Simulation summary

DFT (r2SCAN) run on β′-MoO3 (remark: no self-trapped carrier was found) finished: self-trapping energy EST for electrons = 0.00 eV
DFT (r2SCAN) run on Ir2AgP2Cl [P4/nmm] finished: magnetization M = 0.00 μB/atom
DFT (r2SCAN) run on Ga9Ge2BiAs6 (100) surface [Imm2] finished: WF = 4.89 eV
hybrid DFT (HSE06) run on emplectite CuBiS2 finished: computed band gap Eg = 1.30 eV; vs lab value: band gap = 1.65 eV (approximate value)
DFT (r2SCAN) run on CoAlO3 [R32] finished: volume per atom = 8.5 Å^3/atom
DFT (r2SCAN) run on beta-K2SO4-type Ba2SiO4 finished: r2SCAN electronic dielectric constant = 3.34
DFT (r2SCAN) run on RhNbSi [Pnma] finished: E_f = -0.93 eV per atom
DFT (r2SCAN) run on Mn3Ge2 [R-3m] finished: mean formation energy of a set of vacancies = 1.50 eV
DFT (r2SCAN) run on Pt3Co2Nb10 [Pnnm], neutral V_Nb, Nb-rich finished: formation energy = 2.50 eV
vdW-DF-cx run on Tl2S [R3m] finished: E_f = -0.31 eV per atom; vs lab value: Tl2S (anti-CdI2 type): formation enthalpy = -97 kJ/mol, or -0.335 eV/atom
hybrid DFT (HSE06) run on ZrSe2 [I41/amd] finished: computed Eg^dir = 0.89 eV, computed band gap in the presence of spin-orbit coupling = 0.51 eV, mass density = 5.13 g/cm³, energy relative to competing phases = 170 meV atom⁻¹; vs lab value: ZrSe2 (P-3m1): smallest direct gap = 1.61 eV, band gap = 1.18 eV, density = 5.47 g/cm³
DFT (r2SCAN) run on Pd5Ba (30-31) surface [P6/mmm] finished: WF = 3.81 eV
r2SCAN+rVV10 run on CdBi2Se4 [Fd-3m] finished: donor level depth EC − ED (hydrogenic model) = 3.4 meV, orbit radius of a donor electron in the hydrogenic model = 87.6 angstrom, static relative permittivity εr screening a point charge = 24.3
DFT (r2SCAN) run on TaWS [P4/nmm] finished: computed band gap Eg = 0.00 eV
optB86b-vdW run on HfNH [Pnma] finished: mass density = 10.23 g/cm³, energy relative to competing phases = 68 meV atom⁻¹
DFT (r2SCAN) run on Ni12Co17 [I-43m] finished: K0 = 206 GPa
r2SCAN+U run on V2O5 [P-4m2] finished: magnetization M = 0.00 μB/atom
DFT (r2SCAN) run on Ag3Mg (001) surface [I4/mmm] finished: surface formation energy = 1.01 J m-2
hybrid DFT (HSE06) run on InLiSiO4 olivine finished: magnetization M = 0.00 μB/atom
DFT (r2SCAN) run on Be3SrO4 [P-62c] finished: K0 = 148 GPa
DFT (r2SCAN) run on Ti2Pb2Cs2O7 [P-3m1] finished: E_f = -2.41 eV per atom
DFT (r2SCAN) run on SrAl4SnO2(BO3)4 [P-1] finished: mass density = 3.28 g/cm³, energy relative to competing phases = 109 meV atom⁻¹, crystal binding energy relative to isolated atoms = 6.30 eV per atom
DFT (r2SCAN) run on Ga2Ir2Ge [Pbcn], no spin finished: volume per atom = 15.5 Å^3/atom
DFT (r2SCAN) run on LiVMoO6 [Cm] finished: magnetization M = 0.00 μB/atom
a Pourbaix diagram (r2SCAN, with tabulated energies of ions and oxides) run on Zr5CN4 [R-3m], pH: 1 finished: Gibbs free energy relative to the stable Pourbaix phases at 0.3 V and pH 1 = 2.14 eV per atom, fraction of atoms, not counting oxygen and hydrogen, that pass into solution or the gas phase at pH 1 and a potential of 0.3 V = 50 %, volume of oxygen-bearing solid decomposition products relative to the original volume at 0.3 V and pH 1 = 1.4
DFT (r2SCAN) run on CoMoGeAs [P21/m] finished: K0 = 178 GPa
DFT (r2SCAN) run on BaTlI3 [Pnma] finished: volume per atom = 45.0 Å^3/atom
DFT (r2SCAN) run on Rh3Y (10-12) surface [P63/mmc] finished: surface formation energy = 2.04 J m-2
QSGW run on Sr6NaO6F [R-3] finished: computed band gap Eg = 7.55 eV
DFT (r2SCAN) run on ThYO3I [P4/nmm] finished: Fröhlich coupling constant for holes = 3.62, hole Fröhlich polaron binding energy E_pol = 174.4 meV, ε∞ (polaron model input) = 4.35, static relative permittivity εs entering the polaron model = 14.2, average LO phonon energy = 45 meV
r2SCAN+rVV10 run on MgSc2ZrTe6 [P-31m] finished: volume per atom = 29.6 Å^3/atom
HSEsol run on Al6CON4 [P21] finished: E_f = -1.52 eV per atom